Calculated properties

| formula | symmetry | method | atomic volume [Å³ per atom] | observed |
|---|---|---|---|---|
| NaNb3O8 | Pccm | r²SCAN | 10.8 | NaNb3O8 (Pmmn): volume 14.05 Å³/atom (diffraction) |
| Ni1 S8 Zr4 | #156 | r²SCAN | 20.9 | - |
| Cs3NiCoO5 | P3m1 | r²SCAN | 23.7 | - |
| Cd2 Li2 O3 | #12 | r²SCAN | 11.8 | - |
| Be2 N2 Zn1 | #8 | r2SCANh | 8.2 | - |
| Na1 P1 Sn1 | #186 | HSEsol | 25.0 | - |
| B4 S1 Ta1 V2 | #187 | r²SCAN | 9.6 | - |
| Bi1 Cs2 I6 In1 | #225 | r²SCAN | 49.7 | - |